Calculated properties

When tetragonal LaOBr in P4/nmm is calculated with DFT-HSE06, the theoretical least direct gap is 5.18 eV. In the lab, LaOBr (P4/nmm) shows a band gap of 5.35 eV (powder, diffuse reflectance).